Computed values

Within HSE06, Li3AuCdAlAs3 (C2221) is found to have a calculated band gap of 0.77 eV.
Within r2SCAN, YIr(BO3)2 (R-3) is found to have a calculated band gap of 2.45 eV.
orthorhombic barium disilicate was studied in DD-r2SCANH with spin-orbit coupling, where its calculated band gap equals 8.82 eV.
Within r2SCAN, TiMo2C3 (P-3m1) is found to have a calculated band gap of 0.00 eV.
Sc2GeTe (#166) was studied in r2SCAN, where its calculated band gap equals 0.00 eV.
Within HSE06, CuInSeS (I212121) is found to have a calculated band gap of 0.98 eV. Experiment gives CuInSeS (alloy, I-42d) a band gap of 1.2 eV.
Within HSE06, GaAlTeO6 (#113) is found to have a calculated band gap of 3.77 eV.
LiBa2GaP2S (#119) was studied in r2SCAN, where its calculated band gap equals 1.08 eV.
copper aluminum sulfide (#115) was studied in DD-r2SCANH with spin-orbit coupling, where its calculated band gap equals 3.17 eV. When CuAlS2 (I-42d) is measured, the band gap is 3.49 eV (300 K, optical).
Tl2Hg4AlCl9 (#1) was studied in HSEsol, where its calculated band gap equals 3.95 eV.
Ge3Si (Pmc21) was studied in DD-RSH-CAM with spin-orbit coupling, where its calculated band gap equals 0.51 eV.
In3O3N (R3m) was studied in HSE06, where its calculated band gap equals 1.10 eV.
(NH4)2BiTeF3 (#156) was studied in HSE06, where its calculated band gap equals 2.25 eV.
Within G0W0 with spin-orbit coupling, ZrSi2O6 (#15) is found to have a calculated band gap of 8.28 eV.
Within r2SCAN, LiIn2Pb (P4/mmm) is found to have a calculated band gap of 0.00 eV.
Within HSE06, SrP (#189) is found to have a calculated band gap of 1.14 eV.